Simulation summary

compound	symmetry	case	method	remark	result	expt.
CaPd2As2	I4/mmm	-	DFT (LDA)	doubtful: it includes the strain energy of another functional's geometry	energy of formation -0.74 eV/atom	-
ScPb2NbO6	Amm2	-1.5% biaxial strain in the (100) plane	DFT-PBE	-	volume 14.1 Å³/atom	-
GeSi3	Pmn2_1	(001) in-plane biaxial strain of -1.5%	DFT (LDA)	-	volume 19.7 Å³/atom	-
cubic ZrSrO3	-	-	MACE-MPA-0 (machine-learned potential)	-	bulk modulus 157 GPa	ZrSrO3 (Pnma): bulk modulus 157 GPa (powder, quoted from McKnight et al. and Knight and Bull)
NbZrCN	P4mm	-1.5% [001] uniaxial strain	DFT-PBE	-	volume 11.7 Å³/atom	-
InBP2	P3m1	-	DFT-PBE	-	volume 18.4 Å³/atom	-
t-Se	-	-	DFT-PBEsol	-	calculated band gap 0.40 eV	band gap 1.8 eV (grey (trigonal))
NbBiBa2O6	P4/mmm	at 16 gigapascals	PET-MAD-S 1.6 (machine-learned potential)	-	volume 14.1 Å³/atom	-